Simulation summary

1. 15R-SiC (space group R3m), +1.6% uniaxial strain along [1-100]: r²SCAN me* 0.35 m_e [observed: unstrained SiC (15R, R3m): electron mass = 1 m_e]
2. C₄H₄GaI₃N₂ (space group P1̄, No. 2): r²SCAN+D3(BJ) me* 5.07 m_e
3. BaMg₃O₄ (space group Cmmm, No. 65): r²SCAN me* 0.32 m_e
4. Mg₂LaZnAs₃ (space group P6₃/mmc, No. 194), same cell size and shape as Mg₂LaZnP₃: HSE me* 0.38 m_e
5. PdS₂Br₆ (space group P1̄, No. 2), pressure: 2 GPa: optB88-vdW me* 0.46 m_e
6. cubic strontium titanium oxide (space group Pm3̄m, No. 221): LAK me* 0.65 m_e [observed: electron mass = 1.5 mₑ (a cyclotron mass, at a low temperature, by quantum oscillations, on electron-doped single crystals)]
7. C₄H₂N₁₀O₇ (space group Pc, No. 7), pressure: 6 GPa: rVV10 (remark: doubtful) me* 3.56 m_e
8. uranyl oxide (space group P6/mmm, No. 191): r²SCAN+rVV10 (remark: doubtful) me* 1.91 m_e
9. YSc₂In₃N₆ (space group Cm, No. 8): r²SCAN me* 0.18 m_e
10. YCuS₂ (space group C2/m, No. 12), same cell size and shape as YCuSe₂: LDA (remark: doubtful) me* 1.23 m_e
11. KRb₃Li₄Te₄ (space group I4mm, No. 107), -0.5% biaxial strain parallel to (001): WC me* 0.23 m_e
12. YLuIn₂O₆ (space group P3̄m1, No. 164): r²SCAN me* 0.33 m_e
13. GaB₄As₃PSb (space group P1, No. 1), +2% biaxial (100) strain at constant perpendicular cell length: r²SCAN (remark: doubtful) me* 0.30 m_e
14. P₄SO₆ (space group P2₁/c, No. 14), pressure: 2 GPa: r²SCAN+D3(BJ) me* 1.21 m_e
15. C₁₆H₈N₂ (space group P1̄, No. 2), pressure: 3 GPa: HSE06+D3 me* 1.51 m_e
16. ZrTiPd₂Si₂ (space group R3m, No. 160), +2.4% biaxial (112̄0) strain at constant perpendicular cell length: GGA-PBEsol (remark: doubtful) me* 0.98 m_e
17. wurtzite zinc telluride, +3% biaxial strain parallel to (112̄0): GGA-PBEsol me* 0.08 m_e [observed: unstrained ZnTe (F-43m): electron mass = 0.13 m_e]
18. C₄H₅N₃O₂ (space group P1, No. 1), pressure: 2 GPa: MN12-SX (remark: doubtful) me* 1.84 m_e
19. AlN (space group Fm-3m), +1.5% uniaxial strain along [001]: rVV10 me* 0.38 m_e
20. Cs₃Rb₂AuSbAs (space group R3m, No. 160): MS0 me* 0.24 m_e
21. KBa2O6I (space group R-3), +1.6% uniaxial strain along [11-20], other dimensions held: r²SCAN me* 0.61 m_e
22. silicon dioxide (space group P2₁/c, No. 14): r²SCAN me* 0.57 m_e [observed: SiO2 (amorphous): electron mass = 0.5 m_e (film, tunnelling effective mass, thermally grown thin oxide, Fowler-Nordheim tunnelling)]
23. YLuAl₂O₆ (space group P3̄m1, No. 164), -1% [11̄00] uniaxial strain: revTPSS me* 0.36 m_e
24. C7H6N4Se (space group P-1): r²SCAN+D3(BJ) (remark: doubtful) me* 4.79 m_e